Computed values

VTi5C6 (space group C2/m, #12), biaxially strained by +1.5% in the (100) plane by PBEsol+DMFT -> largest lasting magnetic moment of any d shell in the paramagnetic regime 0.060 Bohr magnetons, maximum instantaneous local moment of a d shell 1.706 Bohr magnetons, quasiparticle mass renormalization 1.092
RhCuAl6 (space group P-6m2, #187) by r2SCAN meta-GGA -> volume per atom 15.2 A^3/atom
Cd3GeO (space group Pm-3m) by AM05 -> density of states N(E) averaged over approximately EF ± 0.2 eV 0.365 states/eV per atom
Ti3Nb3CN5 (space group P3m1, #156) by AM05 (remark: doubtful: it includes the strain energy of another functional's geometry) -> E_form -1.35 eV per atom
Zr5Ta (space group P-62m, #189), using the Ti5Ta cell parameters by WC -> density of states N(E) averaged over approximately EF ± 0.2 eV 1.168 states/eV per atom
Ba2Au6In (space group Fm-3m) by r2SCAN meta-GGA -> volume per atom 25.4 A^3/atom
Ga5Al3Se7S (space group P3m1), at 0.5 GPa by r²SCAN+D3(BJ) -> average electron effective mass 0.61 mₑ
TaRh4Al5 (space group P4/mmm, #123) by r2SCAN meta-GGA -> volume per atom 13.9 A^3/atom
AlIn (space group Amm2, #38) by HSE06 hybrid DFT -> calculated band gap 0.00 eV
LaZn4Ga2 (space group Cmmm), at 5 GPa by r2SCAN meta-GGA -> volume per atom 17.0 A^3/atom
AsTe (space group Cmcm, #63) by optB88-vdW (remark: doubtful) -> Fermi velocity averaged over the Fermi surface 11.21 10⁵ m/s
CaPt4Ag (space group F-43m, #216) by r2SCAN meta-GGA -> calculated band gap 0.00 eV
BaNiGe3 (space group I4mm, #107) by TM -> density of states N(E) averaged over approximately EF ± 0.2 eV 0.367 states/eV per atom
Ba3Sc2HfO9 (space group P-3m1, #164), biaxially strained by -1% in the (0001) plane by r2SCAN meta-GGA -> a 5.851 Å, lattice constant c 7.314 Å, density 6.314 g/cc, mean nearest-neighbour distance 2.243 Å, shortest center-to-vertex distance in the Sc coordination polyhedron 2.090 Å, longest Sc bond length in the first coordination shell 2.099 Å
Mg4Zr4NiPd7 (space group Cm) by r2SCAN meta-GGA -> density of states N(E) averaged over approximately EF ± 0.4 eV 0.604 states/eV per atom
elemental fluorine (space group I-43m, #217) by PET-OMat-S+D3(BJ) (machine-learned potential) -> volume per atom 20.8 A^3/atom
Ru3PtAl4 (space group R-3m), -0.75% biaxial strain in the (0001) plane by r2SCAN meta-GGA -> density of states N(E) averaged over approximately EF ± 0.2 eV 0.296 states/eV per atom, energy difference ΔE with respect to the unstrained lattice 2.174 meV atom⁻¹, average in-plane stress (tensile positive) -3.391 GPa
CoCN2 (space group P63/mmc) by CHGNet 0.3.0 (machine-learned potential) -> volume per atom 10.0 A^3/atom
HfVPt2Se8 (space group P2/m), spins ferromagnetic by rVV10 -> E_form -0.57 eV per atom
Rb3K2LiP2 (space group R-3m, #166) by r2SCAN meta-GGA -> average electron effective mass 0.21 mₑ
Sr2MgGa3 (space group Cm, #8) by HSE06 hybrid DFT -> calculated band gap 0.00 eV
Y3Rh2NiIn3 (space group P-62m, #189) by PET-OMat-S (machine-learned potential) (remark: without LO-TO splitting) -> top zone-centre optical mode 182 1/cm
Co2PtCu (space group P4mm, #99), using the Co2NiCu cell parameters by r2SCAN meta-GGA -> density of states N(E) averaged over approximately EF ± 0.2 eV 0.621 states/eV per atom, Fermi velocity averaged over the Fermi surface 4.661 10⁵ m/s, electron spin polarization in an energy window around EF -47.55 %, largest local spin magnetic moment μ_spin 1.937 Bohr magnetons, mL (most magnetic element) 0.065 Bohr magnetons
anhydrous lithium hydroxide (space group R3m, #160) by SevenNet-l3i5 (machine-learned potential) -> volume per atom 8.2 A^3/atom [experiment: LiOH (P4/nmm): volume 9.08 Å³/atom (diffraction)]